DFT results

When CSi7 (space group Amm2) is calculated with DFT-r2SCAN, the heat of formation is 0.2 eV atom⁻¹.
When AgInAsI (space group R3m) is calculated with SevenNet-l3i5 (machine-learned potential), the heat of formation is -0.3 eV atom⁻¹.
When Pb2SnSe3 (space group Cmmm) is calculated with DFT-r2SCAN (remark: doubtful: it includes the strain energy of another functional's geometry), the heat of formation is -0.6 eV atom⁻¹.
We ran revTPSS on LaBiAl2O6 (space group P4/nbm) (remark: doubtful: it includes the strain energy of another functional's geometry) and found that its heat of formation is -2.8 eV atom⁻¹.
When Tl2InSbS4 (space group P-42c) is calculated with DFT-r2SCAN (remark: doubtful: it includes the strain energy of another functional's geometry), the heat of formation is -0.3 eV atom⁻¹.
We ran LAK on Hg2AsI (space group P3m1) (remark: doubtful: it includes the strain energy of another functional's geometry) and found that its heat of formation is 0.0 eV atom⁻¹.
When Ti2Nb3VN6 (space group P3m1) is calculated with DFT-PBEsol, the heat of formation is -1.4 eV atom⁻¹.
When BP (boron phosphide) (space group P63/mmc) is calculated with PET-OMat-S (machine-learned potential), the heat of formation is 0.8 eV atom⁻¹. When BP (F-43m) is measured, the formation enthalpy is -115.5 kJ/mol (298 K, fluorine combustion calorimetry).